r2SCAN+rVV10 gives the (30-31) face of CsMgBr3 (cesium magnesium bromide) (P63/mmc) a surface energy of 0.25 J/m2.
r2SCAN+rVV10 predicts that Tl4SeI2 (Cmce) has a formation energy of -0.48 eV/atom.
the RPA on formation and cohesion (on r2SCAN's orbitals) predicts that chalcopyrite silver indium selenide (I-42d) (remark: from fcc In) has a formation energy by the RPA of -0.499 eV per atom. As measured, it has a formation enthalpy of -241.8 kJ/mol.
r²SCAN gives Li3CaCuN2 (Imma) a density of 2.84 g/cm³, an energy above competing phases of 28 meV/atom and a cohesive energy of 3.44 eV/atom.
r2SCAN+rVV10 predicts that MgZn4S5 (I-4) has a formation energy of -1.10 eV/atom.
r2SCAN+rVV10 gives the (110) surface of Li4Sr3P4 (Immm) a surface energy of 0.89 J/m2.
r2SCAN, harmonic predicts that Li3RhAl4 (I4/mmm) has a lowest optical phonon at Γ (negative if imaginary) by r2SCAN of 134 cm⁻¹, a highest phonon at Γ without the LO shift by r2SCAN of 468 cm⁻¹, a lowest phonon among the waves that double the cell (negative if imaginary) by r2SCAN of 47 cm⁻¹, a most imaginary phonon (negative, or 0 if there is none) by r2SCAN of 0 cm⁻¹, a top of the phonon spectrum by r2SCAN of 485 cm⁻¹ and a mean phonon frequency by r2SCAN of 293 cm⁻¹.
r²SCAN gives IrB (iridium monoboride) (P-6m2) a net magnetic moment of 0.00 μB/atom.
r²SCAN gives the (102) surface of Ba3Lu2O6 (I4/mmm) a surface energy of 0.81 J/m2.
r2SCAN+rVV10 gives 27R-SiC (R3m) a volume of 10.3 Å³/atom. Measurements on it find a volume of 10.34 Å³/atom (27-layer polytype, diffraction).
HSE06 gives Li2SbF5 (Cm) a theoretical band gap of 6.55 eV.
diffusion Monte Carlo on cohesion (with LDA's fixed nodes, against r2SCAN+rVV10) gives θ-Al2O3 (C2/m) a correction by diffusion Monte Carlo to the cohesive energy of -0.15 eV per atom.
HSE06 gives Tl2MnSiTe4 (I-42m) a theoretical band gap of 0.98 eV.
r²SCAN predicts that BaRuO4 (I41/a) has a volume of 16.7 Å³/atom.
r²SCAN gives Y4Si3 (I-43d) (remark: the crystal is unstable) an energy given off on taking up H2 of 2.01 eV per molecule.
PBEsol gives CrCoIr2 (Pmmn) a density of 16.71 g/cm³, an energy above competing phases of -18 meV/atom and a states at Fermi level of 0.89 per eV per atom.
r²SCAN gives Sr6Ni (Cmcm) a net magnetic moment of 0.00 μB/atom.
HSE06 predicts that defect chalcopyrite manganese thiogallate has a theoretical least direct gap of 3.52 eV. When MnGa2S4 (I-4) is measured, the band gap is 3.75 eV (single crystal, along c, spectroscopic ellipsometry).
r2SCAN+rVV10 predicts that rock-salt CaTe (Fm-3m) has a formation energy of -1.93 eV/atom. In experiments on CaTe (Fm-3m), the formation enthalpy is -65 kcal/mol, or -1.41 eV/atom (NaCl type, 298 K).
r2SCAN+rVV10 predicts that the (110) face of AgAlTe2 (silver aluminum telluride) (I-42d) has an ionization energy of 5.63 eV.
r²SCAN predicts that the (111) face of Ti2TaSi2 (P4/mbm) has a work function of 4.32 eV.
G0W0 with spin-orbit coupling predicts that K5SnAs3 (P21/c) has a theoretical band gap of 1.59 eV.
r2SCAN+rVV10 gives Ag2Zn(CO3)2 (R-3) a shear modulus of 22 GPa and a Young's modulus of 61 GPa.
derived from r2SCAN and from AFQMC on cohesion (with the RPA's size correction) predicts that Mg2CdO3 (P-3m1) has a cohesive energy by AFQMC per volume of 0.422 eV/Å³.